Simulation summary

Compound  Space group  Theory  Calculated band gap Eg [eV]  observed
chalcopyrite manganese germanium diphosphide  -  HSE  2.0  -
GaNi2Y  P63/mmc, hexagonal  r²SCAN  0.0  -
CuLi2KS2  I4mm, tetragonal  HSE  3.8  -
Al5Mn8Ta3  P4/mmm, tetragonal  r²SCAN  0.0  -
Te6ICl2  Cm, monoclinic  r2SCAN+rVV10  0.8  -
MnNiI2  R3m, rhombohedral  HSE  2.0  -
TiFeCl4  C2/m, monoclinic  r2SCAN+U+rVV10  1.2  -
NiMgBN  P4/nmm, tetragonal  GGA-PBE  0.0  -
SnLaLiP2  R3m, rhombohedral  r²SCAN  0.7  -
Be2KF5  I41, tetragonal  HSE  9.3  -
cobalt iodide  R-3m, rhombohedral  HSE  2.7  -
LuSc3B4O12  R32, rhombohedral  GGA-PBE  4.1  -
UTa2NbC4  R-3m  r²SCAN  0.0  -
LiAsSe2  Pnma  DD-r2SCANH with spin-orbit coupling  1.7  LiAsSe2 (Cc): band gap 1.11 eV (powder)
Bi2O2IBr  P4/nmm, tetragonal  HSE06+D3  2.4  Bi2O2IBr (alloy, P4/nmm): band gap 1.81 eV (diffuse-reflectance absorption edge)
cesium magnesium tribromide  P63/mmc, hexagonal  HSEsol  5.3  -